{"formula": "In₄(P₂S₆)₃", "sg": "#14", "xc": "B3LYP", "remark": "it relaxed far from the starting structure", "computed E_g (direct) [eV]": 2.70}
{"formula": "Ca₃Cr₂Si₃O₁₂", "sg": "#230", "xc": "DFT-PBE", "computed E_g (direct) [eV]": 2.28}
{"formula": "Sm2Ti2O5S2", "sg": "I4/mmm", "case": "on the r2SCAN structure", "lab value": "band gap 2.13 eV", "xc": "PBE0", "remark": "4f levels left out", "computed E_g (direct) [eV]": 2.68}
{"formula": "CsCl-type CsAu", "sg": "#221", "xc": "DFT-HSE06", "computed E_g (direct) [eV]": 2.03}
{"formula": "perovskite KMgF₃", "sg": "#221", "xc": "optB88-vdW", "computed E_g (direct) [eV]": 7.61}
{"formula": "CsIO₃", "sg": "#160", "case": "r2SCAN-optimized structure", "lab value": "band gap 4.2 eV (powder)", "xc": "G0W0@r2SCAN", "computed E_g (direct) [eV]": 5.52}
{"formula": "chalcopyrite LiGaTe₂", "lab value": "band gap 2.41 eV", "xc": "PBE0", "computed E_g (direct) [eV]": 3.22}
{"formula": "Ca₅(BO₃)₃F", "sg": "#8", "case": "r2SCAN-optimized structure", "xc": "HSE06 with spin-orbit coupling", "computed E_g (direct) [eV]": 6.04}